First-principles data

Compound  Space group  System  Theory  Remark  Result  experiment
MgIr2Ga  P4/mmm  +0.75% isotropic strain within the (100) plane  DFT (r2SCAN)  -  V/N 14.2 Å^3/atom  -
Cs3AgBr4  Pm-3m  -  DFT (r2SCAN)  -  V/N 43.4 Å^3/atom  -
ZnS  P3m1  -1% isotropic strain within the (11-20) plane  hybrid DFT (HSE06)  -  calculated Eg 3.43 eV  unstrained ZnS (zincblende, F-43m): band gap 3.54 eV (300 K, direct)
YbMn2Sb2  P-3m1  -  DFT (r2SCAN)  not the ground state  V/N 26.2 Å^3/atom  volume 26.35 Å³/atom (diffraction)
ordered Ta0.5Nb2.5In  I4/mmm  -  hybrid DFT (HSE06)  without LO-TO splitting  ω_max(Γ) 240 cm^-1  -
Mo4InGeC2  P-6m2  -  PET-MAD-S 1.6 (machine-learned potential)  -  formation energy -0.08 eV atom⁻¹  -
Ti2TaZn  P4/mmm  -  DFT-PBEsol  -  ρλ figure of merit for basal-plane transport 6.026 10⁻¹⁶ Ω m²; out-of-plane (c-axis) ρλ product 12.96 10⁻¹⁶ Ω m²  -
RbK2Br3  P-3m1  on the lattice of RbK2I3  evGW@r²SCAN  -  calculated lowest direct band-gap energy E_dir 7.643 eV  -
ScSeF  C2/m  +2.25% isotropic strain within the (001) plane  vdW-DF  without LO-TO splitting  ω_max(Γ) 335 cm^-1  -
Ca3LaFe4C4  I4mm  -1.5% isotropic strain within the (100) plane  SevenNet-0 (machine-learned potential)  -  V/N 16.2 Å^3/atom  -
NbFeSb  F-43m  -  HSEsol+SOC  -  calculated Eg 1.23 eV  band gap 0.41 eV (room-temperature FTIR reflectance)
famatinite Cu3SbS4  I-42m  +0.8% isotropic strain within the (100) plane  PET-MAD-S 1.6 (machine-learned potential)  -  lowest zone-center optical phonon frequency (negative if imaginary) 74.25 cm^-1  -
CuPtAl2  Pmmm  -  hybrid DFT (HSE06)  -  lowest zone-center optical phonon frequency (negative if imaginary) 96.03 cm^-1  -
Pt4SiP  R-3m  -  PET-OMat-S (machine-learned potential)  doubtful: the cell is unstable against strain in DFT  elastic constant C11 221.1 GPa; elastic constant C12 192.6 GPa; elastic constant C13 164.5 GPa; elastic constant C33 253.1 GPa; elastic constant C44 -16.33 GPa  -
Mn3PdAs  P-4m2  -  DFT-PBEsol  -  mean density of states in a window of roughly ±0.4 eV centred on EF 0.706 states/eV per atom; max. Γ phonon freq. (computed cell) 307.7 cm^-1; maximum local spin moment 3.365 μ_B  -
ScZr3Sn2  P-4m2  -  vdW-DF-C09  -  calculated Eg 0.00 eV  -
Li2MgSiSe4  I-4  -  DFT (LDA)  doubtful  conduction-band effective mass 0.62 m_0  -
MgSc2GeO6  P-3m1  +0.8% isotropic strain within the (0001) plane  rigid-ion Morse (force field)  -  V/N 12.3 Å^3/atom  -
CuGaC4PN3  R3m  -  DFT (r2SCAN)  doubtful  hole effective mass mh* harmonically averaged over directions 3.216 m_0  -
ordered Cd0.2Zn0.8S0.4Te0.6  R3m  -  SCAN0  -  calculated lowest direct band-gap energy E_dir 2.186 eV  -
GdSnN  P4/nmm  -  mBEEF  -  mean density of states in a window of roughly ±0.2 eV centred on EF 0.437 states/eV per atom; spin polarisation in the vicinity of the Fermi level 20.41 %; maximum local spin moment 6.809 μ_B  -
Mo5RuRhAl  Pmm2  -  DFT-PBEsol  -  crystallographic density Dx 10.04 g/cm3; mean nearest-neighbour distance 2.481 Å; lattice constant a 4.875 Å; cell length b 4.894 Å; c-axis length 4.927 Å; mean bond length between the Rh site and its 12 nearest neighbours 2.747 Å  -
Ag2CdZrS4  I-42m  -  hybrid DFT (HSE06)  -  calculated Eg 2.30 eV  -
Ti3WNi2  P4/mmm  -  hybrid DFT (HSE06)  doubtful: it includes the strain energy of another functional's geometry  formation energy -0.18 eV atom⁻¹  -